Simulation summary

Calculations on MoW3Te8 [Pm] (-2.4% uniaxial strain along [100]) with PBE+D3(BJ) (remark: doubtful: the cells may differ in a second way, such as a distortion that only some of them made, so their differences needn't come from the stated change) yield a cell parameter a of 6.152 angstrom, a b-axis lattice constant of 3.501 angstrom, a c-axis length of 13.64 angstrom, a crystal density of 9.449 g/cc, a mean NN distance of 2.738 angstrom and a distance from tellurium to the furthest atom in its first coordination sphere of 2.801 angstrom.
Calculations on CuAu-ordered Ga₀.₅Al₀.₅N [No. 115] (-1% uniaxial strain along [001]) with PET-OMat-S (machine-learned potential) yield a lowest Γ-point phonon frequency excluding acoustic modes (imaginary reported as negative) of 252.9 cm^-1.
When WC (P-6m2) is measured, the volume is 10.38 Å³/atom (diffraction). With LDA, we obtain for alpha-tungsten monocarbide a cell volume per atom of 10.2 Å3/atom.
Calculations on Pt₃PdFe₃ [No. 146] (on the lattice of Co3PdFe3) with GGA-PBEsol yield a spin polarization near the Fermi level of -8.85 % and a max. atomic spin moment ms of 2.464 μB.
Calculations on HfNiGe₂Si₂ [No. 22] with LDA (remark: doubtful: it includes the strain energy of another functional's geometry) yield an E_f of -0.12 eV atom⁻¹.
In experiments on AgF (Fm-3m), the volume is 14.89 Å³/atom (diffraction). Calculations on rocksalt argentous fluoride with BLYP yield a cell volume per atom of 16.7 Å3/atom.
Calculations on ordered K₃Ta₀.₅Nb₀.₅Se₈ [No. 5] with MACE-MPA-0 (machine-learned potential) (remark: without LO-TO splitting) yield a highest-frequency Γ mode without LO–TO splitting of 263 cm^-1.
In experiments on Cd (P63/mmc), the volume is 21.59 Å³/atom (diffraction). With r²SCAN, we obtain for hcp elemental cadmium a cell volume per atom of 21.8 Å3/atom.
Calculations on Mg₄PBr₅ [No. 189] with GGA-PBE yield an elastic stiffness c13 of 12.77 GPa, an elastic stiffness c33 of 65.14 GPa, an elastic stiffness c44 of 15.80 GPa, a polycrystalline Poisson's ratio ν (Hill average) of 0.335, a vL (polycrystal) of 3.709 km s⁻¹ and a polycrystalline shear wave velocity of 1.846 km s⁻¹.
Calculations on OsSeTe [Pmn21] with GGA-PBE yield an effective mass of electrons of 0.43 m_0.
In experiments on LaPd2Si2 (I4/mmm), the band gap is 0 eV (a metal, no gap). Calculations on LaPd₂Si₂ [No. 139] with r²SCAN yield a theoretical energy gap of 0.00 eV.
Calculations on NiSiC [F-43m] with GGA-PBE yield an E_f of 0.85 eV atom⁻¹.
Calculations on Bi3Sb [R3m] (+1.5% biaxial strain in the (0001) plane) with GGA-PBEsol yield a cell parameter a of 4.546 angstrom, a c-axis length of 22.63 angstrom, a crystal density of 9.208 g/cc, a mean NN distance of 3.059 angstrom, a shortest Sb–neighbor distance in the first coordination shell of 3.033 angstrom and a distance from antimony to the furthest atom in its first coordination sphere of 3.385 angstrom.
Experimentally, Nb2O5 (α) has an electron mass of 4 m_e (oxygen-deficient, n-type, Seebeck effect). Calculations on ζ-diniobium pentoxide (+0.8% uniaxial strain along [010]) with r²SCAN yield an effective mass of electrons of 1.24 m_0.
With GGA-PBE, we obtain for Mo₃Ni [No. 221] an electronic density of states near the Fermi level (within about 0.2 eV) of 0.811 states/eV per atom and a ⟨vF⟩ of 5.382 10⁵ m/s.
Calculations on Ba2ZrTiO6 [Pmm2] (-1.5% biaxial strain in the (001) plane) with rigid-ion Morse (force field) (remark: doubtful) yield a cell volume per atom of 13.6 Å3/atom.